Calculated properties

crystal & space group & case & measured & method & remark & WF [eV] \\
\hline
rock-salt lanthanum arsenide & - & (001)-oriented surface, 15.3 Å film & - & GGA-PBEsol & - & 3.76 \\
indium & Im$\bar{3}$m, #229 & (111)-oriented surface, 18.7 Å film & In (I4/mmm): work function = 4.12 eV & PBE+D3(BJ) & - & 3.75 \\
molybdenum & - & (111) slab, about 13 Å thick & - & PW91 & - & 4.02 \\
CdO & Fm-3m & (110) surface, 10.1 Å film & - & GGA-PBEsol & - & 5.02 \\
titanium disilicide & - & (001) slab, about 8 Å thick, with Zr for the outermost Ti & - & GGA-PBE & - & 3.41 \\
silver subfluoride (Ag2F) & P-3m1 & (11-20) surface, 7.4 Å film & - & r²SCAN+D3(BJ) & - & 4.23 \\
MoReS2Se2 & Cm & sheet, 2 layers & - & rev-vdW-DF2 & doubtful & 4.68 \\
LaRu$_{2}$P$_{2}$ & I4/mmm, #139 & (101)-oriented surface, 7.5 Å film & - & DFT-LDA & - & 4.90 \\
rock-salt ScS & Fm-3m & (110) surface, 3.6 Å film & - & GGA-PBEsol & - & 3.16 \\
EuGe2-type CaSi2 & P-3m1 & (11-20) surface, 9.7 Å film & - & GGA-PBEsol & - & 3.99 \\
ZrTiSi2 & - & (100) film, about 8 Å thick (on the ordered crystal's own axes), with Hf for the outermost Ti & - & WC & - & 3.59 \\
D022 tantalum trialuminide & - & (100)-oriented surface, 15.3 Å film & TaAl3 (phase not stated): work function = 3 eV (1500 K, approximate) & RPBE & - & 3.99 \\
Ru$_{2}$GaAl & P4/mmm, #123 & (110)-oriented surface, 4.2 Å film & - & GGA-PBE & - & 4.43 \\
NbNiSi & F$\bar{4}$3m, #216 & (110)-oriented surface, 3.9 Å film & - & GGA-PBE & - & 4.39 \\
dihafnium sulfide & P6$_{3}$/mmc, #194 & (10$\bar{1}$0)-oriented surface, 11.7 Å film & - & GGA-PBEsol & - & 3.98 \\
manganese arsenide & Pnma, #62 & (100)-oriented surface, 5.4 Å film & - & GGA-PBEsol & - & 4.67 \\
niobium phosphide & I4$_{1}$md, #109 & (110)-oriented surface, 4.7 Å film & - & r²SCAN+rVV10 & - & 4.70 \\
MoFe$_{2}$B$_{4}$ & Immm, #71 & (001)-oriented surface, 18.8 Å film & - & GGA-PBEsol & - & 4.70 \\
pyrite iridium dioxide & - & (110)-oriented surface, 8.6 Å film & - & DFT-LDA & - & 5.60 \\
Mn2Cu3 & C2/m & (100) surface, 7.3 Å film & - & GGA-PBE & - & 3.73 \\
tungsten mononitride & P6$_{3}$mc, #186 & (10$\bar{1}$0)-oriented surface, 7.5 Å film & WN (phase not stated): work function = 5 eV (capacitor top electrode material) & GGA-PBEsol & - & 4.44 \\
InGaBi$_{2}$ & P4$_{2}$/nmc, #137 & (001)-oriented surface, 4.9 Å film & - & PW91 & - & 4.40 \\
WGeSi & - & (010) slab, about 8 Å thick ({001} on the underlying tetragonal axes) & - & GGA-PBE & - & 4.32 \\
FeSi-type ruthenium monosilicide & P2$_{1}$3, #198 & (001)-oriented surface, 11.7 Å film & - & PBE+D2 & - & 4.61 \\